crystal	symmetry	system	method	remark	result	measured
InScS3	P63/mmc	(10-10)-oriented surface, 3.6 Å thick film	PBE	-	mean nearest-neighbor separation 2.522 Å; geometric slab thickness excluding atomic radii 3.830 Å; min. internuclear distance 2.384 Å	-
Cs2S3	Cmc21	(100)-oriented surface, 15.7 Å thick film	PBE	-	mean nearest-neighbor separation 2.632 Å; geometric slab thickness excluding atomic radii 14.82 Å; min. internuclear distance 2.078 Å	-
Ni2GeSi	Pmn21	(010) surface, 16.2 Å film	PBE	-	surface energy γ 1.64 J m-2	-
MoCo2B4	-	thin (001)-oriented layer, ~12 Å thick, outermost Co replaced by Ru	r2SCAN	-	density of states within about 0.2 eV of the Fermi energy 0.324 states/eV per atom	-
HfZrSi2O8	Pm	neutral interstitial O (O_i), 24-atom simulation cell	HSE06	-	calculated widest gap in the density of states around E_F 5.856 eV; calculated electronic gap between occupied and empty levels 5.856 eV	-
InGa2N3	P63mc	-	r2SCAN	-	a 3.303 Å; lattice parameter c 16.25 Å	-
ordered AlP0.8As0.2	Imm2	-	PBE+D3(BJ)	-	calculated VBM–CBM gap 1.43 eV	-
NaAgP4Bi2Se12	P1	-	PET-OMat-S (machine-learned potential)	-	mean atomic volume 28.2 Å3/atom	-
HfZrGe2O8	I-4m2	-	SevenNet-l3i5 (machine-learned potential)	-	bulk elastic modulus 197 GPa	-
AgReO4	I41/a	-	HSE06@PBE	-	calculated VBM–CBM gap 3.78 eV	-
PdPt3SiGe3	I4mm	-	PET-OMAD-S (machine-learned potential)	-	shear modulus (VRH average) 46.91 GPa; modulus of elasticity (Hill average) 128.3 GPa; elastic modulus C11 251.4 GPa; elastic modulus C12 79.93 GPa; elastic modulus C13 125.3 GPa; elastic modulus C33 321.6 GPa	-
CaAs2O6	P-31m	-	PBE	-	calculated VBM–CBM gap 3.80 eV	-
WMo2S6	Cm	2D sheet, 2-layer slab	PBE+D3(BJ)	doubtful	electron affinity (EA) 4.10 eV	-
Ru2PtNi	P4mm	(110)-oriented surface, 3.8 Å thick film	PBEsol	-	work function φ 5.28 eV	-
Ti3Co3Ge2Si	P3	neutral C interstitial, 27-atom cell, from the pure elements	PBEsol	-	defect formation energy 0.80 eV	-
InPN2	P3m1	2D sheet, 2-layer slab	PBE+D3(BJ)	doubtful	cleavage energy 0.38 J m-2	-
BN	-	C replacing N (C_N) in a sheet, doped with 6.25% carbon	HSE06@PBE	-	electron affinity (EA) 4.34 eV	-
ordered Mg0.25Zn0.75O	Amm2	-	HSE06@PBE	-	calculated VBM–CBM gap 3.01 eV	Mg0.25Zn0.75O (alloy, P63mc): band gap 3.83 eV (film, optical absorption)
TiNiGe	Pnma	-	PBEsol	-	a 6.174 Å; b 3.706 Å; lattice parameter c 7.073 Å; crystallographic density D_x 7.353 g cm⁻³; mean nearest-neighbor separation 2.423 Å; min. internuclear distance 2.342 Å	a = 6.244, b = 3.747, c = 7.147 Å (powder, experimental cell quoted from ICSD 53862, on the paper's own axes), density 7.11 g/cm³ (NiTiSi type, 293 K, X-ray density, X-ray diffraction)
rock salt HfN	Fm-3m	-	rVV10	doubtful: it includes the strain energy of another functional's geometry	ΔE_f -1.75 eV/atom	formation enthalpy -369.4 kJ/mol, or -1.914 eV/atom (NaCl type)
TiS2	P-3m1	2D sheet, 1L nanosheet	LDA	doubtful	density of states within about 0.2 eV of the Fermi energy 0.174 states/eV per atom	-
ZrTi3O8	Pm	V substituting for Ti (site 1 of 3), 1 in 6	PBEsol	-	net μ_spin per cell 0.998 μB	-
Cd2HgSeTe2	P3m1	As replacing Te (As_Te) (next to 3 Cd and 1 Hg), doped with 25% arsenic	r2SCAN	-	a 4.449 Å; lattice parameter c 11.15 Å; ⟨d⟩ from the doped site to its 4 NNs 2.635 Å; per-atom volume change ΔV/V_0 -4.006 %	-
PaSb2	P4/nmm	-	MACE-MPA-0 (machine-learned potential)	without LO-TO splitting	highest Γ-point phonon frequency 141 cm^-1	-
TlBiSe2	R-3m	neutral Bi-on-Tl antisite (Bi_Tl), 28-atom simulation cell	PBE	doubtful	net μ_spin per cell 0.000 μB	-
NaLiNb2O6	R3	-	LDA	-	ΔE_f -2.93 eV/atom	-
BiIr2NbS8	Pmn21	2D sheet, 1L nanosheet	LDA	doubtful	E_vac − E_VBM 5.98 eV	-
SnGeSi	Pm	neutral Sn-on-Si antisite (next to 2 Ge, 1 Si and 1 Sn), 24-atom cell, from the pure elements	PBE	doubtful	defect formation energy 0.07 eV	-
Hf4Al3	Cmmm	Zn replacing Al (Zn_Al), on 1 of 12 sublattice sites	PBEsol	-	a 5.308 Å; b 9.170 Å; lattice parameter c 5.337 Å; ⟨d⟩ from the doped site to its 12 NNs 2.894 Å; per-atom volume change ΔV/V_0 -0.556 %	-
K2RhF6	-	thin (10-10)-oriented layer, ~10 Å thick, outermost K replaced by Cs	r2SCAN	-	E_vac − E_VBM 4.85 eV	-
ZB InP	-	Si replacing In (Si_In), on 1 of 16 sublattice sites	PET-MAD-S 1.6+D3(BJ) (machine-learned potential)	-	energy of substitution 0.61 eV	-
In3GaSe3S	Cm	2D sheet, 2-layer slab	r2SCAN+D4	doubtful	E_vac − E_VBM 5.89 eV	-